DFT results

compound; symmetry; functional; average volume per atom [Å³/atom]; measured
MgMoO4 (magnesium molybdate); I4_1/amd; r²SCAN; 12.5; MgMoO4 (C2/m): volume = 13.23 Å³/atom (293 K, diffraction)